DFT results

We ran PET-OMAD-S (machine-learned potential) on Cs3Rb2Br2I3 [I4/mmm] (+0.8% uniaxial strain along [001]) and found that its average volume per atom is 50 A^3/atom.

When alpha-MgH2 [P42/mnm] is calculated with PET-MAD-S 1.6 (machine-learned potential), the average volume per atom is 10 A^3/atom. In the lab, it shows a volume of 10.27 Å³/atom (diffraction).

We ran PET-OMAD-S+D3(BJ) (machine-learned potential) on monoclinic Zn5Mg3O8 [Pm] (uniaxially strained by -1% along [001]) and found that its average volume per atom is 12 A^3/atom.

We ran PBEsol on wurtzite CdTe [P63mc] (uniaxially strained by +1% along [1-100]) and found that its average volume per atom is 34 A^3/atom. When unstrained CdTe (F-43m) is measured, the volume is 34.01 Å³/atom (diffraction).

We ran revTPSS on CaCu5-type Cu5La [P6/mmm] and found that its average volume per atom is 15 A^3/atom.

We ran PET-OMat-S (machine-learned potential) on monoclinic Sc2AgNaS4 [C2/m] (1 GPa) and found that its average volume per atom is 20 A^3/atom.

When CdSbS2Br [C2/m] (+3% uniaxial strain along [100]) is calculated with r2SCAN, the average volume per atom is 26 A^3/atom. In experiments on unstrained CdSbS2Br (C2/m), the volume is 24.56 Å³/atom (293 K, diffraction).

We ran WC on hexagonal NbGaC2 [P63mc] and found that its average volume per atom is 13 A^3/atom.

We ran GFN1-xTB (tight binding) on wurtzite SiC ((0001) biaxial strain, ε = -0.75%) and found that its average volume per atom is 11 A^3/atom. When unstrained SiC (P63mc) is measured, the volume is 10.34 Å³/atom (diffraction).

We ran PBEsol on orthorhombic Sn8AuCo [C222] and found that its average volume per atom is 23 A^3/atom.

We ran LDA on cubic CoMn [Pm-3m] ((111) biaxial strain, ε = -1.5%) and found that its average volume per atom is 11 A^3/atom.

When tetragonal Y2Se2Te [I-4m2] (4 GPa) is calculated with PBEsol, the average volume per atom is 31 A^3/atom.

When delafossite AlCuO2 [R-3m] is calculated with rigid-ion Morse (force field), the average volume per atom is 10 A^3/atom. Measurements on AlCuO2 (R-3m) find a volume of 10.04 Å³/atom (diffraction).

When cubic Ti2BiKO6 [Fm-3m] (8 GPa) is calculated with PBE, the average volume per atom is 12 A^3/atom.

We ran PBEsol on CoNiGeSi [Pmm2] and found that its average volume per atom is 12 A^3/atom.

We ran MACE-MPA-0 (machine-learned potential) on rhombohedral Cu3CdMg2O6 [R32] and found that its average volume per atom is 12 A^3/atom.

We ran PET-OMAD-S (machine-learned potential) on tetragonal Zn3MgO4 [I-42m] ((001) biaxial strain, ε = +1.5%) and found that its average volume per atom is 12 A^3/atom.

We ran LDA on tetragonal Ti2LaKO6 [P4/mmm] (uniaxially strained by +1.5% along [100]) and found that its average volume per atom is 12 A^3/atom.

When ZnO [P6422] is calculated with PBE, the average volume per atom is 11 A^3/atom. Experiment gives ZnO (P63mc) a volume of 11.90 Å³/atom (293 K, diffraction).

When Ni2GeSi [P21/m] is calculated with PBE, the average volume per atom is 13 A^3/atom.

When rhombohedral CuTa [R-3m] is calculated with MACE-MPA-0 (machine-learned potential), the average volume per atom is 15 A^3/atom.

We ran PBEsol on SnSi2 [Imma] (at 3 GPa) and found that its average volume per atom is 23 A^3/atom.

When tetragonal Ni2CoRuSi8 [P4mm] ((100) biaxial strain, ε = -4.5%) is calculated with PET-OMat-S (machine-learned potential), the average volume per atom is 13 A^3/atom.

We ran r2SCAN on rock-salt SrS (uniaxially strained by +3% along [001]) and found that its average volume per atom is 28 A^3/atom. Measurements on unstrained SrS (Fm-3m) find a volume of 27.27 Å³/atom (diffraction).

We ran r2SCAN on monoclinic Zr3Hf3C2N2 [Pm] and found that its average volume per atom is 15 A^3/atom.

When KScHf2O6 [Amm2] is calculated with r2SCAN, the average volume per atom is 14 A^3/atom.

We ran PBEsol on Zn2ZrTiO6 [R3] and found that its average volume per atom is 11 A^3/atom.

When In2AsSb [R3m] is calculated with PBEsol, the average volume per atom is 31 A^3/atom.

When Cr6RuCoN2 [P4/mmm] is calculated with SevenNet-l3i5 (machine-learned potential), the average volume per atom is 11 A^3/atom.

When Co3NiGeSi3 [R3] (+2% biaxial strain in the (0001) plane) is calculated with PET-OMat-S (machine-learned potential), the average volume per atom is 12 A^3/atom.

We ran PBEsol on tetragonal MgNaSb [P4/nmm] and found that its average volume per atom is 27 A^3/atom. Experiment gives it a volume of 27.57 Å³/atom (diffraction).

When rhombohedral InGa2N3 [R3] (uniaxially strained by -0.8% along [0001]) is calculated with PBEsol, the average volume per atom is 13 A^3/atom.